- δ1-molybdenum mononitride(112̄0) slab, t_film = 8.5 Å: r2SCAN work function 4.34 eV; vs experiment: MoN (phase not stated): work function 5.33 eV (capacitor top electrode material)
- orthorhombic ZrTa₂C₃(001) slab (Immm, no. 71), t_film = 9.6 Å: PBE work function 4.31 eV
- Ga (Cmce), (010) surface, 15.3 Å film: LDA work function 4.72 eV; vs experiment: Ga (Cmce): work function 4.2 eV (metallic)
- fluorite-type cobalt disilicide(111) slab, t_film = 15.3 Å: LDA work function 5.26 eV; vs experiment: CoSi2 (Fm-3m): work function 4.55 eV (polycrystal)
- rhombohedral nickel trialuminide (NiAl₃) (R3̄m, no. 166), (112̄0) surface plane, t_film = 7.0 Å: PBEsol work function 4.27 eV
- Mn₃Sn, film with its surfaces parallel to the (0001) planes, ≈8 Å thick, Mn → Ti substitution at the outermost Mn sites: vdW-DF-C09 (remark: doubtful) work function 4.16 eV
- trigonal CoNiCu(112̄0) slab (P3m1, no. 156), t_film = 6.2 Å: PBEsol work function 4.57 eV
- TlPb, film with its surfaces parallel to the (112̄0) planes, roughly 10 Å in thickness, a {110} face of the cubic parent, outermost lead substituted with cadmium: LDA work function 4.16 eV
- hexagonal close-packed ruthenium(0001) slab, t_film = 10.7 Å: PBE work function 4.93 eV; vs experiment: work function 5.52 eV (single crystal, (0001) face, photoemission)
- W3GeSi5 (Imm2), (010) surface, 14.6 Å film: PBE work function 4.89 eV
- tetragonal SnCuO₂ (P4mm, no. 99), 2D slab, 4 ML: rev-vdW-DF2+U (remark: doubtful) work function 5.61 eV
- trigonal Te (P3121), (10-11) surface, 12.8 Å film: WC work function 4.67 eV; vs experiment: Te (P3121): work function 4.95 eV
- orthorhombic ordered W₀.₅Mo₀.₅GeSi(010) slab (Amm2, no. 38), t_film = 9.3 Å: PBE+rVV10L work function 4.41 eV
- monoclinic IrCoSi₂(001) slab (P2₁, no. 4), t_film = 4.6 Å: PBEsol (remark: doubtful: the k-mesh, or the interpolation on it, may be too coarse) work function 4.79 eV
- Sn5Sb (Cm), (010) surface, 6.0 Å film: rev-vdW-DF2 work function 4.19 eV
- orthorhombic WGeSi(001) slab (Cmcm, no. 63), t_film = 4.6 Å: PW91 work function 4.82 eV
- B2 cobalt aluminide(110) slab, t_film = 6.0 Å: vdW-DF-cx work function 4.95 eV
- monoclinic InGaNSb (Cm, no. 8), 2D slab, 2 ML: LDA (remark: doubtful) work function 4.63 eV
- orthorhombic CoNiAl₂(110) slab (Pmm2, no. 25), t_film = 8.7 Å: PBEsol work function 4.63 eV
- NiSi, (100) film, about 8 Å thick, with Ge for the outermost Si: PBE work function 4.67 eV
- monoclinic Hf₃TaS₃Se₅ (Pm, no. 6), 2D slab, 1 monolayer: PBE+D3(BJ) work function 5.08 eV
- cubic copper (Cu) (Fm3̄m, no. 225), (311) surface plane, t_film = 7.5 Å: r2SCAN work function 4.53 eV; vs experiment: work function 4.42 eV ((311) face)
- rhombohedral NaMoO₂(112̄0) slab (R3̄m, no. 166), t_film = 7.1 Å: r2SCAN work function 2.45 eV
- orthorhombic ordered W₀.₅Mo₀.₅(010) slab (Cmmm, no. 65), t_film = 4.5 Å: PBE work function 4.48 eV
- B11 TiAg(110) slab (P4/nmm, no. 129), t_film = 6.1 Å: r2SCAN work function 4.07 eV
- Au₂Ag, film with its surfaces parallel to the (0001) planes, roughly 14 Å in thickness, a {111} face of the cubic parent, outermost gold substituted with palladium: LDA work function 5.59 eV
- orthorhombic TiNiSi (Pnma), (100) surface, 12.2 Å film: PBE work function 4.74 eV
- omega-zirconium(0001) slab (P6/mmm, no. 191), t_film = 8.3 Å: AM05 work function 2.59 eV; vs experiment: Zr (P63/mmc): work function 4 eV (approximate mid-value of reported values)
- Hf₂ZrS₂Se₄, Nb_Hf (next to 1 S and 5 Se) in a sheet, on 1 of 6 sublattice sites: PBE work function 5.27 eV
- orthorhombic TaW(010) slab (Cmmm, no. 65), t_film = 4.6 Å: WC work function 4.76 eV
- orthorhombic AuCuSn₂(001) slab (Pnnm, no. 58), t_film = 8.8 Å: optB88-vdW work function 4.65 eV
- hexagonal Ti₂PBr(112̄0) slab (P6̄m2, no. 187), t_film = 8.4 Å: PBE work function 3.55 eV